DFT results

crystal  symmetry  system  theory  remark  result  experiment
K2Ag4Cl4IBr  Pm  -  DFT-PBEsol  -  formation enthalpy -0.92 eV atom⁻¹  -
β-InSe  P6₃/mmc  sheet, number of layers: 3  DFT-r2SCAN  -  E_vac − E_CBM 4.52 eV  InSe (layered, R3m): electron affinity 4.45 eV (few layers)
WP₂(100) surface  C2/m  11.1 Å thick  DFT-PBEsol  -  work function 4.69 eV  -
ordered Ta₀.₂₅Nb₀.₇₅Se₂  P3m1  neutral selenium self-interstitial, 36-atom supercell, referenced to the pure elements  optB88-vdW  doubtful: it includes the strain energy of another functional's geometry  E_f 2.44 eV  -
ordered In₀.₂₅Ga₀.₅Al₀.₂₅Sb(112̄0) surface  R3m  11.0 Å thick  DFT-PBE  -  E_vac − E_CBM 3.95 eV  -
CuPt-ordered GaP₀.₅As₀.₅(112̄0) surface  -  8.0 Å thick  HSE06@PBE  -  calculated band gap 1.81 eV  bulk GaP0.5As0.5 (alloy, F-43m): band gap 2.0 eV (300 K)
corundum-type In₂O₃  -  cadmium incorporated on the indium sublattice, sublattice concentration 1/12  DFT-PBEsol  -  calculated largest E_g near the Fermi energy 0.840 eV; calculated energy gap between occupied and unoccupied states 0.000 eV  undoped In2O3 (corundum (α), R-3c): optical gap 3.7 eV
ordered Mg₀.₅Zn₀.₅O  R3̄m  neutral vacancy on the oxygen sublattice, 64-atom supercell, referenced to the pure elements  PBEsol+D3(BJ)  doubtful: it includes the strain energy of another functional's geometry  E_f 5.36 eV  -
ordered LiTa₀.₅Nb₀.₅O₃  R3  -  MACE-MPA-0+D3(BJ) (machine-learned potential)  -  formation energy referenced to the R3̄ phases of LiNbO₃ and LiTaO₃ -1.213 meV/atom  -
TaTiSe₄  P6̄m2  -  DFT (LDA)  -  average DOS within approximately ±0.4 eV of the Fermi level 0.627 states/eV per atom  -
ZrTi3VN5  I4mm  (110) surface, 6.5 Å film  DFT-PBE  -  work function 2.87 eV  -
GeSi₂  P3m1  arsenic incorporated on the silicon sublattice (next to 4 Si), sublattice concentration 1/16  DFT (LDA)  doubtful: the moment doesn't fit the electron count, so bands are partly filled on this k-mesh  calculated energy gap between occupied and unoccupied states 0.000 eV  -
Si3C2Ge  Pmm2  -  AM05  -  average DOS within approximately ±0.4 eV of the Fermi level 0.133 states/eV per atom  -
hexagonal NiS(112̄0) surface  -  6.8 Å thick  PET-OMat-S (machine-learned potential)  -  surface energy γ 0.26 J/m²  -
ordered InTe₀.₅Se₀.₅  Cm  -  DFT (LDA)  doubtful: it includes the strain energy of another functional's geometry  formation enthalpy -0.39 eV atom⁻¹  -
NbB2  -  (11-20) film, about 9 Å thick, with Ta for the outermost Nb  DFT-PBE  -  work function 4.88 eV  -
ScGe2SbSe5  P3m1  sheet, 1 layer  DFT-r2SCAN  -  calculated band gap 0.89 eV  -
YZrRu₂Cu₂  P3m1  -  DFT-PBEsol  -  mean atomic volume 16.1 Å³/atom  -
NiO₈ICl  R3  sheet, 1L nanosheet  DFT-r2SCAN  doubtful  ionization energy 8.65 eV  -
CaSb2  Cmcm  neutral O interstitial, 30-atom cell, Ca-rich  SevenNet-l3i5 (machine-learned potential)  -  E_f -2.95 eV  -
Ga₂AlN₃  Cmc2₁  neutral gallium-on-aluminum antisite defect, simulation box of 24 atoms  DFT-PBEsol  -  mean outward NN displacement Δr around the defect 0.042 angstrom; maximum change in position of a host atom 0.047 angstrom  -
zinc-blende Si₀.₅Ge₀.₅  -  -  GFN1-xTB (tight binding)  -  maximum phonon frequency at Γ (simulation cell) 331.9 cm⁻¹  -
Sc₂SeTe₂  R3m  sheet, number of layers: 2  DFT (LDA)  doubtful  E_vac − E_CBM 4.98 eV  -
NbSe₂Br₂  P1̄  sheet, 1L nanosheet  PBE+D3(BJ)  -  E_vac − E_CBM 4.14 eV  -